Simulation summary

1. Pm6Se4Zn in Cmcm: r2SCAN+rVV10 (remark: 4f levels left out) theoretical band gap 0.0 eV
2. zinc-blende BeSe in F-43m: r2SCAN+rVV10 volume 17 Å³ per atom
3. CaMgZn4 in F-43m: r²SCAN density 5.04 g/cm³, energy above competing phases 44 meV/atom, cohesive energy 1.83 eV/atom, states at Fermi level 0.32 per eV per atom
4. strontium monoaluminate in P21: r²SCAN volume 14 Å³ per atom [experiment: volume = 13.71 Å³/atom (diffraction)]
5. O3PrV in P21/c, double counting: following, bands: r2scan, kelvin: 600, wavelength: 633: r2SCAN+DMFT at 600 K with a U on the anions, paramagnetic, at long wavelengths long-wave refractive index by DMFT 2.03
6. AsCdInS in R3m: Boltzmann equation in r2SCAN+rVV10 share of the lattice thermal conductivity that is tunnelling between modes at 300 K by the Boltzmann equation in r2SCAN 0.53 %, ratio of the best direction's lattice thermal conductivity to the worst's at 300 K by the Boltzmann equation in r2SCAN 1.05, lattice thermal conductivity in its worst direction at 300 K by the Boltzmann equation in r2SCAN 12.32 W/(m K), mean width of the phonons, as a share of their frequency, at 300 K by the Boltzmann equation in r2SCAN 1.08 %, mean lattice thermal conductivity at 300 K by the Boltzmann equation in r2SCAN 12.69 W/(m K)
7. Ga4SnSb2Se in I-4: r2SCAN+rVV10 energy of formation -0.2 eV per atom
8. BaPdSi in P213: PBEsol density 6.20 g/cm³, energy above competing phases -99 meV/atom, states at Fermi level 0.23 per eV per atom
9. sulvanite-type copper tantalum selenide: HSEsol theoretical least direct gap 3.04 eV, theoretical band gap with spin-orbit coupling 2.42 eV, density 6.33 g/cm³, energy above competing phases -106 meV/atom [experiment: band gap = 2.36 eV (powder, optical measurement)]
10. C3GeTi4 MAX phase(10-11) surface: r²SCAN surface energy 2.3 J/m²
11. AgF5Mg2 in Cmcm: r²SCAN density 3.81 g/cm³, energy above competing phases 114 meV/atom, cohesive energy 4.39 eV/atom
12. In4P4SZn in R3m: Boltzmann equation in r2SCAN+rVV10 share of the lattice thermal conductivity that is tunnelling between modes at 300 K by the Boltzmann equation in r2SCAN 0.81 %, ratio of the best direction's lattice thermal conductivity to the worst's at 300 K by the Boltzmann equation in r2SCAN 1.09, lattice thermal conductivity in its worst direction at 300 K by the Boltzmann equation in r2SCAN 11.55 W/(m K), mean width of the phonons, as a share of their frequency, at 300 K by the Boltzmann equation in r2SCAN 1.49 %, mean lattice thermal conductivity in r2SCAN with dispersion forces at 300 K 11.9 W/(m K)
13. AsBaF in Cmcm: r2SCAN+rVV10 bulk modulus 50 GPa
14. Cu3SSe2 in Cmcm: r²SCAN (remark: without scattering by electrons; metallic, and in good metals electrons carry most of the heat; the lattice part leaves out scattering by electrons, so may be too high) lattice thermal conductivity along a at 300 K by the Boltzmann equation in r2SCAN 3.20 W/(m K), lattice thermal conductivity along b at 300 K by the Boltzmann equation in r2SCAN 2.92 W/(m K), lattice thermal conductivity along c at 300 K by the Boltzmann equation in r2SCAN 1.10 W/(m K), mean lattice thermal conductivity with one isotope of each element at 300 K by the Boltzmann equation in r2SCAN 2.42 W/(m K), lattice thermal conductivity in its best direction at 300 K by the Boltzmann equation in r2SCAN 3.20 W/(m K)
15. Bi2SbTe3 in P-3m1: HSE06+D3 net moment 0.0 μB per atom
16. C4Ti2V3 in C2/m: anisotropic Eliashberg theory in r2SCAN superconducting temperature by anisotropic Eliashberg theory in r2SCAN 2.6 K
17. Na3Cu2FeO6 in C2/m: Boltzmann equation in the hybrid HSE06 share of the lattice thermal conductivity that is tunnelling between modes at 300 K by the Boltzmann equation in HSE06 4.34 %, mean width of the phonons, as a share of their frequency, in HSE06 at 300 K 1.5 %
18. Co3Li2NbO8(11-20) surface in P63mc, NM calculation: r2SCAN+U surface energy 1.5 J/m²
19. Ga2GeTe in I-42d: HSE06+D3 theoretical band gap 1.3 eV
20. Ag2AlInSe4 in I-4: HSE06 energy of formation -0.7 eV per atom
21. AlCo3O6 in R3: r2SCAN+U bulk modulus 269 GPa
22. Cr4S8Sn in F-43m, temperature: 300: r2SCAN+U (remark: without scattering by electrons or spins) lattice thermal conductivity in its best direction at 300 K by the Boltzmann equation in r2SCAN+U 13.89 W/(m K), mean lattice thermal conductivity with one isotope of each element at 300 K by the Boltzmann equation in r2SCAN+U 14.14 W/(m K), lattice thermal conductivity along a at 300 K by the Boltzmann equation in r2SCAN+U 13.89 W/(m K), lattice thermal conductivity along b at 300 K by the Boltzmann equation in r2SCAN+U 13.89 W/(m K), lattice thermal conductivity along c at 300 K by the Boltzmann equation in r2SCAN+U 13.89 W/(m K)
23. As2SO6 in P21212: r2SCAN+D4 net moment 0.0 μB per atom
24. lime (CaO): r2SCAN+rVV10 density 3.41 g/cm³, energy above competing phases -976 meV/atom, cohesive energy 5.81 eV/atom [experiment: density = 3.35 g/cm³ (halite, calculated from molar volume), cohesive energy = 254.7 kcal/mol (experimental atomization energy per formula unit)]